* silicon tetrabromide (space group I-43m): HSE06+D3 (remark: doubtful: two programs disagree under rev-vdW-DF2) cell volume per atom 43.4 Å^3/atom; vs lab value: SiBr4 (P21/c): volume 33.91 Å³/atom (147 K, diffraction)
* In8As7Sb (space group P-4m2): DFT-PBEsol Hill shear modulus 24.90 GPa, Young's modulus (Voigt–Reuss–Hill average) 64.69 GPa, elastic modulus C11 91.71 GPa, elastic modulus C12 26.67 GPa, elastic modulus C13 42.82 GPa, elastic modulus C33 75.00 GPa
* Sc3Ag3MnSe8 (space group R-3m): DFT (LDA) N(E) within ~0.4 eV of EF 0.270 states/eV per atom, spin polarization near EF 5.95 %, largest on-site spin moment 3.042 μB
* C22H14N2 (space group P21/c), at 3 GPa: HSE06+D3(BJ) minimum optical phonon frequency ω_min at the Γ point (imaginary modes negative) 53.79 1/cm
* TiV3Te8 (space group R-3m), ferromagnetic alignment: rVV10 unit-cell parameter a 7.439 Å, c lattice constant 20.63 Å, calculated density 6.153 g/cm^3, mean NN distance 2.754 Å
* Pt2Ag5Au5 (space group Pmmm), +1% uniaxial strain along [010]: DFT-r2SCAN N(E) within ~0.4 eV of EF 0.340 states/eV per atom, E_strain 0.336 meV/atom, uniaxial stress (+ tensile, − compressive) 0.731 GPa
* zinc-blende SiGe, -1% [001] uniaxial strain: DFT-HSE06 computed min. direct gap 2.548 eV, hole effective mass mh* harmonically averaged over directions 0.183 m₀, E_strain 0.800 meV/atom, uniaxial stress (+ tensile, − compressive) -1.215 GPa
* CO2 (space group Pa-3): BEEF-vdW cell volume per atom 16.1 Å^3/atom; vs lab value: volume 14.82 Å³/atom (150 K, diffraction)
* Ge5Si5C4 (space group R3m), under 4 GPa pressure: DFT-r2SCAN N(E) within ~0.4 eV of EF 0.165 states/eV per atom
* Ni9AuSn2 (space group P4/mmm): TM (remark: doubtful: it includes the strain energy of another functional's geometry) E_form -0.13 eV/atom
* Co4Ga3Ge (space group P4/mmm): WC net spin moment 0.17 μ_B/atom
* CuScTe2 (space group Pm), on the lattice of CuAlTe2: HSE06+D3(BJ) computed min. direct gap 2.147 eV